bcc Al (at 5 GPa) was studied in TM, where its density of states within about 0.2 eV of the Fermi level equals 0.396 states/eV per atom and its mean Fermi velocity equals 15.74 10⁵ m/s.
Within DFT-LDA, FeIn3Ir4 [P4/mmm] (+1.2% biaxial strain in the (001) plane) is found to have a net magnetic moment of 0.51 μB/atom.
AlBN2 [P-6m2] was studied in r²SCAN+rVV10, where its density equals 2.236 g/cm³, its mean distance to the nearest neighbour equals 1.651 Å, its lattice constant a equals 2.860 Å and its mean distance from the Al site to its 3 nearest neighbours equals 1.651 Å.
Within WC, O6Sb2Se [Ccce] (remark: doubtful: it includes the strain energy of another functional's geometry) is found to have a formation energy of -0.92 eV/atom.
BrCl3Fr3K [Amm2] was studied in r²SCAN, where its median energy of the optical transitions equals 10.76 eV.
BiHInRb [P3m1] was studied in HSEsol, where its calculated smallest direct gap equals 0.476 eV and its hole mass (harmonic mean over directions) equals 0.080 m_e.
Within PET-OMat-S (machine-learned potential), ordered Ge0.2Si0.8C [Cm] (remark: without LO-TO splitting) is found to have a highest zone-center phonon frequency of 843 cm-1.
CaMg2P2 [I4/mmm] was studied in MACE-MPA-0 (machine-learned potential), where its elastic constant C11 equals 112.8 GPa, its elastic constant C12 equals 17.04 GPa, its elastic constant C13 equals 17.67 GPa, its elastic constant C33 equals 79.07 GPa and its elastic constant C44 equals -24.53 GPa.
CuO6V2 [Amm2] was studied in GGA-PBEsol, where its lowest optical phonon at the zone centre (negative if imaginary) equals 11.01 cm⁻¹.
Within PET-OMat-S (machine-learned potential), HfPt3Si4 [Pm] is found to have a formation energy of -0.58 eV/atom.
Within PET-OMAD-S (machine-learned potential), PdPtSi2 [P2_1/m] (+3.6% biaxial strain in the (010) plane, other dimensions held) is found to have an energy relative to the unstrained cell of 40.19 meV/atom and a mean in-plane stress, positive in tension of 11.22 GPa.
Li3NaO12Ta4 [Im-3] was studied in SevenNet-l3i5 (machine-learned potential), where its lowest optical phonon at the zone centre (negative if imaginary) equals 51.07 cm⁻¹.
Within GGA-PBEsol, Au5Co4 [I4/mmm] (remark: doubtful) is found to have a spin polarisation near the Fermi level of -76.62 %.
Within EAM (force field), Co10FeNi [Pmm2] (at 5 GPa) is found to have a volume of 10.8 Å³/atom.
Within rVV10, C10H10Cl2CdN6O2 [P-1] is found to have a bulk modulus of 22 GPa.
BaFeP2Pt [F222] (-4.5% uniaxial strain along [110]) was studied in GGA-PBEsol, where its density of states within about 0.4 eV of the Fermi level equals 0.646 states/eV per atom, its largest spin moment on one atom equals 0.000 μB, its energy relative to the unstrained cell equals 6.320 meV/atom and its uniaxial stress, positive in tension equals -4.675 GPa.
Within GGA-PBEsol, Fe6Cu3PdNi2 [P4/mmm] is found to have a volume of 11.5 Å³/atom.
Ga2AlNAs2 [P-3m1] was studied in r²SCAN+D3(BJ), where its density of states within about 0.2 eV of the Fermi level equals 0.305 states/eV per atom.
CoCl3 [C2/m] was studied in HSE, where its calculated band gap equals 2.92 eV.
Experiment gives Ta2Se3 (P21/m) a = 6.495, b = 3.408, c = 9.206 Å (cell quoted from ICSD 42982, on the paper's own axes). Experiment gives unstrained Ta2Se3 (Mo2S3 type, P21/m) a density of 10.04 g/cm³ (X-ray density, X-ray diffraction). Ta2Se3 [P21/m] (-0.75% biaxial strain in the (100) plane) was studied in r²SCAN, where its lattice constant a equals 6.634 Å, its lattice constant b equals 3.400 Å, its lattice constant c equals 9.200 Å, its density equals 9.884 g/cm³, its mean distance to the nearest neighbour equals 2.572 Å and its shortest distance from Se to its first shell of neighbours equals 2.514 Å.
SbAlPAs [I41md] was studied in GGA-PBEsol, where its reflectance at 589 nm equals 69.59 %, its refractive index at 589 nm equals 4.036, its extinction coefficient at 589 nm equals 5.265, its refractive index at 193 nm equals 0.988 and its extinction coefficient at 193 nm equals 2.622.
FeNiPd [P-6m2] was studied in AM05 (remark: doubtful: it includes the strain energy of another functional's geometry), where its formation energy equals 0.03 eV/atom.
Within vdW-DF-C09, Na2SnBrI3 [I4mm] is found to have a mean electron effective mass of 0.15 m_e.
AlFe2Mn [P4/mmm] was studied in optB86b-vdW+SOC, where its calculated band gap equals 0.00 eV.
CuNb [Pm-3m] was studied in DFT-LDA, where its density of states within about 0.2 eV of the Fermi level equals 0.643 states/eV per atom and its mean Fermi velocity equals 4.342 10⁵ m/s.
Al2BiLuO6 [P4/mmm] was studied in OFR2, where its formation energy equals -2.64 eV/atom.
Within DFT-LDA, a sheet of ClSbTe (remark: doubtful) is found to have an electron affinity of 4.11 eV.
AlRh7 [Fm-3m] (-2.25% biaxial strain in the (001) plane) was studied in PET-MAD-S 1.6 (machine-learned potential), where its energy relative to the unstrained cell equals 17.67 meV/atom and its mean in-plane stress, positive in tension equals -9.720 GPa.
Within GFN1-xTB (tight binding), ordered Ge0.875Si0.125 [Cm] is found to have a calculated band gap of 0.18 eV.
cubic CsPbCl3 [Pm-3m] was studied in r²SCAN, where its lowest optical phonon at the zone centre (negative if imaginary) equals 14.32 cm⁻¹.
Within r²SCAN, Cu3PSSe3 [Cm] is found to have a calculated smallest direct gap of 0.545 eV.
Within DFT-LDA, CIn2S [I-42d] is found to have a volume of 19.7 Å³/atom.